DFT results

Ni$_8$CuRhAl$_{10}$ in I4/mmm was studied in r2SCAN meta-GGA, where its DOS near E$_F$ (about ±0.4 eV) equals 0.411 states/eV per atom and its mixing energy relative to Ni$_4$RhAl$_5$ and Ni$_4$CuAl$_5$ in the P4/mmm structure equals 2.229 meV per atom.
A (010)-cut slab of Mg$_2$ZnSi (about 8 Å thick (on the ordered crystal's own axes)) was studied in r2SCAN meta-GGA, where its workfunction equals 4.1 eV.
Within r2SCAN+D3(BJ), Y2Cu2O5 in C2/m is found to have a ΔH$_f$ of -2.4 eV atom⁻¹. Measurements on Y2Cu2O5 (Pna21) find a formation enthalpy of -2210 kJ/mol (powder, 298.15 K).
Within GGA-PBEsol, chlorine substituting for oxygen (Cl$_{O}$) (5-fold site) in KNbO$_3$ (potassium niobate) in Amm2 (1 in 24) is found to have a calculated largest gap near E$_F$ of 1.605 eV and a calculated energy gap between occupied and unoccupied states of 0.000 eV.
Within MS0, ruthenium substituting for titanium (Ru$_{Ti}$) in 1T-titanium disulfide in P-3m1 (1 in 9) (remark: doubtful: it includes the strain energy of another functional's geometry) is found to have a ΔE$_{sub}$ of 4.1 eV.
HfFePtAl in F-43m was studied in AM05, where its DOS near E$_F$ (about ±0.4 eV) equals 0.566 states/eV per atom, its spin polarization P close to the Fermi level equals 29.92 % and its largest atomic spin magnetic moment equals 1.062 μB.
Sr$_2$AgSbO$_6$ in I4/m was studied in r2SCAN meta-GGA (remark: doubtful), where its conduction-band effective mass equals 1.22 m0.
A sheet of ZrSnS4 was studied in GAM, where its calculated largest gap near E$_F$ equals 0.602 eV and its calculated energy gap between occupied and unoccupied states equals 0.602 eV.
Within GGA-PBEsol, HgZn$_2$S$_3$ in P3m1 is found to have a ΔH$_f$ of -0.6 eV atom⁻¹.
Within GGA-PBEsol, Ti$_3$Nb$_3$C$_2$ in Pmm2 is found to have a DOS near E$_F$ (about ±0.4 eV) of 0.730 states/eV per atom and a mixing energy relative to Nb$_3$C and Ti$_3$C in the Pmmn structure of 6.900 meV per atom.
Platinum substituting for silver (Pt$_{Ag}$) (next to 4 Ag and 8 Au) in Au$_2$Ag$_3$ in I4/mmm (1 in 15) was studied in r2SCAN meta-GGA, where its DOS near E$_F$ (about ±0.4 eV) equals 0.252 states/eV per atom.
BaLaAu$_2$Sn$_2$(11-20) surface in P-3m1 (9.6 Å film) was studied in vdW-DF-C09, where its DOS near E$_F$ (about ±0.2 eV) equals 0.557 states/eV per atom.